DFT results

With PBE, we obtain for C15 HfW₂ (Fd3̄m) (ε = +3% along [111], all other strain components zero) an electronic density of states near the Fermi level (within about 0.2 eV) of 0.434 states/eV per atom, an E(ε) − E(0) of 17.46 meV/atom and a σ (uniaxial, tension positive) of 10.06 GPa.
With PBEsol, we obtain for OsTcO₆ (P4/mmm) (+1% strain applied along the [001] axis) an electronic density of states near the Fermi level (within about 0.2 eV) of 0.300 states/eV per atom, an E(ε) − E(0) of 2.211 meV/atom and a σ (uniaxial, tension positive) of 5.600 GPa.
With PBEsol, we obtain for Heusler MoCo2Si (Fm-3m) an electronic density of states near the Fermi level (within about 0.2 eV) of 1.676 states/eV per atom, an average v_F of 1.692 10⁵ m/s and a spin polarisation of the electronic states near the Fermi level of -28.62 %.
With PBE, we obtain for TaNbCN (P3m1) an electronic density of states near the Fermi level (within about 0.2 eV) of 0.603 states/eV per atom.
Calculations on HfNbO₄ (P4̄m2) with PBE yield an electronic density of states near the Fermi level (within about 0.2 eV) of 0.649 states/eV per atom.
Calculations on Ta3Si5 (P4/mmm) with PW91 yield an electronic density of states near the Fermi level (within about 0.2 eV) of 0.782 states/eV per atom.
With r2SCAN, we obtain for BiFeO3 (R3c) (remark: not the ground state) an electronic density of states near the Fermi level (within about 0.2 eV) of 0.300 states/eV per atom, a spin polarisation of the electronic states near the Fermi level of -28.40 % and a largest local magnetic moment (spin contribution) of 3.733 μ_B. Experimentally, BiFeO3 (R3c) has an ordered moment of 3.9 μB (for Fe, give or take 0.2, including the spin that spreads onto neighbouring oxygen, at 5 K, by inelastic neutron scattering, on a single crystal).
Calculations on a sheet of SrZrTe6 with PBEsol yield an electronic density of states near the Fermi level (within about 0.2 eV) of 0.381 states/eV per atom.
Calculations on HfMoN₂ (P6̄m2) with PBEsol yield an electronic density of states near the Fermi level (within about 0.2 eV) of 0.615 states/eV per atom and an average v_F of 2.826 10⁵ m/s.
Calculations on AuAl₂Bi₂ (C2/c) (ε = +1% along [001], all other strain components zero) with PBEsol yield an electronic density of states near the Fermi level (within about 0.2 eV) of 0.367 states/eV per atom, an E(ε) − E(0) of 0.944 meV/atom and a σ (uniaxial, tension positive) of 1.068 GPa.
With r2SCAN, we obtain for SrCuMnAs2 (I-4m2) an electronic density of states near the Fermi level (within about 0.2 eV) of 0.228 states/eV per atom, a spin polarisation of the electronic states near the Fermi level of 99.25 % and a largest local magnetic moment (spin contribution) of 3.904 μ_B.
With r2SCAN, we obtain for Hg3Sb2 (Pn-3m) (remark: doubtful) an electronic density of states near the Fermi level (within about 0.2 eV) of 0.402 states/eV per atom.
Calculations on Ta₂CrC₃ (Immm) ((001)-plane biaxial strain: +1%) with PBEsol yield an electronic density of states near the Fermi level (within about 0.2 eV) of 0.371 states/eV per atom, a spin polarisation of the electronic states near the Fermi level of 16.95 %, a largest local magnetic moment (spin contribution) of 2.057 μ_B, an E(ε) − E(0) of 3.891 meV/atom and a ⟨σ_∥⟩ (tension positive) of 6.085 GPa.
With revPBE, we obtain for Ce2BiO2 (I4/mmm) an electronic density of states near the Fermi level (within about 0.2 eV) of 1.896 states/eV per atom, a spin polarisation of the electronic states near the Fermi level of 89.19 % and a largest local magnetic moment (spin contribution) of 0.557 μ_B.
Calculations on Ti₂ZrMoSi₄ (Pm) (-1% strain applied along the [001] axis) with WC yield an electronic density of states near the Fermi level (within about 0.2 eV) of 0.580 states/eV per atom.
With PBEsol, we obtain for CoPtNi (P3m1) an electronic density of states near the Fermi level (within about 0.2 eV) of 1.158 states/eV per atom, an average v_F of 3.314 10⁵ m/s, a spin polarisation of the electronic states near the Fermi level of -70.02 % and a largest local magnetic moment (spin contribution) of 1.800 μ_B.
Calculations on Ag₃Au₂InSn₂ (Pm) with r2SCAN yield an electronic density of states near the Fermi level (within about 0.2 eV) of 0.316 states/eV per atom.
Calculations on α-tungsten with r2SCAN yield an electronic density of states near the Fermi level (within about 0.2 eV) of 0.396 states/eV per atom, an average v_F of 8.707 10⁵ m/s, a VRH shear modulus G of 159.4 GPa, a VRH Young's modulus of 412.1 GPa, a C11 of 571.8 GPa and a C12 of 209.6 GPa. Experiment gives it a shear modulus of 160.6 GPa (bcc), a Young's modulus of 415 GPa (293 K), a C11 of 521 GPa (single crystal) and a C12 of 198 GPa (bcc).
With r2SCAN, we obtain for Mn₂NiO₃ (P3̄m1) an electronic density of states near the Fermi level (within about 0.2 eV) of 1.129 states/eV per atom, a spin polarisation of the electronic states near the Fermi level of -32.97 % and a largest local magnetic moment (spin contribution) of 4.024 μ_B.
With PBE, we obtain for Mo2NbN3 (Immm) an electronic density of states near the Fermi level (within about 0.2 eV) of 0.615 states/eV per atom.
Calculations on Pt₂PdNiSi₄ (Pm) ((100)-plane biaxial strain: +2.4%) with PBE yield an electronic density of states near the Fermi level (within about 0.2 eV) of 0.336 states/eV per atom, an E(ε) − E(0) of 14.15 meV/atom and a ⟨σ_∥⟩ (tension positive) of 6.168 GPa.
Calculations on HfZrN₂ (P4/mmm) (-3% equibiaxial strain in (001), other strain components zero) with LDA yield an electronic density of states near the Fermi level (within about 0.2 eV) of 0.280 states/eV per atom, an average v_F of 10.73 10⁵ m/s, an E(ε) − E(0) of 55.37 meV/atom and a ⟨σ_∥⟩ (tension positive) of -27.73 GPa.
Calculations on Pt₃TeSSe₄ (Cm) with LDA yield an electronic density of states near the Fermi level (within about 0.2 eV) of 0.192 states/eV per atom.
Calculations on Sn₅Ge₃ (P4̄3m) with LDA (remark: doubtful) yield an electronic density of states near the Fermi level (within about 0.2 eV) of 0.032 states/eV per atom.